Simulation summary

At the r2SCAN+rVV10 level, UNI in P4/nmm shows an imaginary part of the interband dielectric function at 3 eV of 2.3 and an imaginary part of the interband dielectric function at 5 eV of 5.9.
At the HSE06 hybrid DFT level, tetragonal AgInTe2 (silver indium telluride) in No. 115 shows a theoretical Eg of 0.69 eV. When AgInTe2 (I-42d) is measured, the band gap is 0.96 eV.
According to r2SCAN meta-GGA, monoclinic Sr-Ag-Sn compound SrAgSn4 in No. 11 has a n(Ag 4d) per atom summed over filled states of 9.8, a DOS-weighted average of E − EF over occupied Ag 4d states of -5.63 eV, a n(Sn 5s) per atom summed over filled states of 1.7, a DOS-weighted average of E − EF over occupied Sn 5s states of -7.03 eV, a n(Sn 5p) per atom summed over filled states of 2.7 and a DOS-weighted average of E − EF over occupied Sn 5p states of -2.94 eV.
At the r2SCAN meta-GGA level, tetragonal Bi2Cu2HfO4S2 in No. 139 shows an E(VB) − E(VB−1) of 0.47 eV.
According to r2SCAN meta-GGA, MnZn2Al in P4/mmm has a bulk modulus B0 of 104 GPa.
According to r2SCAN meta-GGA, Pd5InS in P4/mmm has a reflectivity for light of wavelength 450 nm of 56 %, a reflectivity for light of wavelength 550 nm of 56 %, a reflectivity for light of wavelength 633 nm of 61 % and a reflectivity for light of wavelength 650 nm of 62 %.
According to r2SCAN meta-GGA, Mn4GeSe8 in F-43m has an elastic constant C11 of 63.9 GPa, an elastic constant C12 of 37.5 GPa and an elastic constant C44 of 24.5 GPa.
At the r2SCAN+rVV10 level, K4FeSe4 in P42/nmc shows a minimum Fe–Se interatomic distance of 2.33 angstrom and a minimum K–Se interatomic distance of 3.32 angstrom.